r2SCAN+D3(BJ)-ATM predicts that CO2 (Pnma) (under 1 GPa pressure) has a calculated direct band gap of 7.478 eV. DFT (r2SCAN) gives FeAl (Pm-3m) a lattice constant a of 2.851 Å, a crystallographic density Dx of 5.936 g cm⁻³ and a mean nearest-neighbour distance of 2.469 Å. As measured, FeAl (Pm-3m) has a = 2.905 Å (CsCl type (B2)) and a density of 5.56 g/cm³. DFT (PBEsol) gives LaAgIn3 (I4mm) (remark: without LO-TO splitting) a highest phonon wavenumber at q = 0 (without LO–TO splitting) of 199 cm-1. DFT (PBEsol) predicts that KH2I (Pmmn) (remark: without LO-TO splitting) has a highest phonon wavenumber at q = 0 (without LO–TO splitting) of 4194 cm-1. SevenNet-l3i5 (machine-learned potential) predicts that CdIn2GeSbAs3 (Cm) (uniaxial strain ε = +0.75% along [010]) has an average volume per atom of 29.7 A^3/atom. r2SCAN+rVV10 predicts that Hf2ZrN (Cmmm) (+2.4% uniaxial strain along [010]) has an average volume per atom of 17.7 A^3/atom. DFT (r2SCAN) gives Pb3Si5Ge8 (R3m) (lattice parameters set to Sn3Si5Ge8 values) a mean nearest-neighbour distance of 2.425 Å and an average Pb-site bond length (4 nearest neighbors) of 2.619 Å. DFT (r2SCAN) predicts that LaMo2B2N (I4/mmm) has a ρλ product along [001] of 12.32 10⁻¹⁶ Ω m². hybrid DFT (HSE06) predicts that MgCd2Zn4O7 (Cm) ((001)-plane biaxial strain: +0.5%) has a lowest zone-center optical phonon frequency (negative if imaginary) of 64.55 cm-1. HSE12s+SOC gives Cs2Al2P2S (C2/m) ((001)-plane biaxial strain: -2%) a calculated direct band gap of 2.724 eV, a ΔE vs. the undeformed cell of 6.132 meV per atom and a direction-averaged in-plane stress σip (positive for tension) of -1.820 GPa. hybrid DFT (HSE06) gives KTlGeCl6 (F-43m) (lattice parameters set to CsKGeCl6 values) (remark: without LO-TO splitting) a highest phonon wavenumber at q = 0 (without LO–TO splitting) of 312 cm-1. DFT (PBEsol) gives KMgRhCl6 (P312) (remark: doubtful) a hole effective mass (harmonic mean over directions) of 3.885 m_0. hybrid DFT (HSE06) gives Co2ZnSn (Fm-3m) (remark: doubtful) an average volume per atom of 15.2 A^3/atom. DD-RSH-CAM predicts that C2H3AgClN (P21/m) (under 3 GPa pressure) has a calculated bandgap energy of 5.64 eV. PET-MAD-S 1.6 (machine-learned potential) gives AgAuZnGeTe4 (I-4) a bulk elastic modulus of 47 GPa. DFT (PBEsol) predicts that CsLi2BiBr6 (R-3) ((10-10)-plane biaxial strain: -1%) (remark: without LO-TO splitting) has a highest phonon wavenumber at q = 0 (without LO–TO splitting) of 259 cm-1. DFT (r2SCAN) gives CaCu3B2 (P6/mmm) an average volume per atom of 11.9 A^3/atom. MS1 predicts that HfTa3Nb2Au2 (I4mm) has a density of states within about 0.4 eV of the Fermi energy of 0.822 states/eV per atom and an enthalpy of mixing ΔH_mix from the P4/mmm end members Ta2NbAu and Hf2NbAu of -4.414 meV per atom. DFT (r2SCAN) predicts that K2ScBiTe4 (P2/m) has a low-frequency dielectric constant of 19.7. OFR2 gives Ga2TeS (R3m) a density of states within about 0.2 eV of the Fermi energy of 0.237 states/eV per atom and a mean magnitude of the group velocity on the Fermi surface of 7.160 10⁵ m/s. DFT (PBEsol) predicts that ZnIn2SnN4 (I-4) has a shear modulus (VRH average) of 58.72 GPa, a VRH-averaged elastic modulus E of 154.9 GPa, a C11 of 186.2 GPa, a C12 of 123.7 GPa, a C13 of 120.8 GPa and a C33 of 181.9 GPa. SevenNet-l3i5 (machine-learned potential) predicts that Hf2Zr3MoN6 (P-62m) has a lowest zone-center optical phonon frequency (negative if imaginary) of 64.39 cm-1. DFT (PBEsol) predicts that AlVO4 (Cmcm) (remark: doubtful) has a me* of 2.26 m_0. DFT (PBEsol) gives Ti5Nb (Cmmm) (remark: without LO-TO splitting) a highest phonon wavenumber at q = 0 (without LO–TO splitting) of 231 cm-1. optB88-vdW predicts that VMoN (P4/nmm) has a density of states within about 0.2 eV of the Fermi energy of 0.616 states/eV per atom. r2SCAN-L gives Sn2Bi2STe4 (P-3m1) a hole effective mass (harmonic mean over directions) of 0.161 m_0. DFT (r2SCAN) gives Pb3SnSe4 (Cmmm) (remark: without LO-TO splitting) a highest phonon wavenumber at q = 0 (without LO–TO splitting) of 149 cm-1. DFT (r2SCAN) predicts that In2GaP2Sb (I-4m2) (under 2 GPa pressure) has a ΔV/V0 of -2.849 %. DFT (PBEsol) gives Rb2KAu3Bi2 (R-3m) (at 2 GPa) a calculated direct band gap of 0.732 eV. BLYP predicts that ScInAl2N4 (P-4m2) has an average volume per atom of 13.2 A^3/atom. r2SCAN+rVV10 predicts that Pb2CdO2I2 (C2/m) (remark: doubtful) has a me* of 0.44 m_0. DFT (r2SCAN) gives ZnSe (P63/mmc) an average volume per atom of 19.0 A^3/atom. Experiment gives ZnSe (F-43m) a volume of 22.76 Å³/atom (diffraction).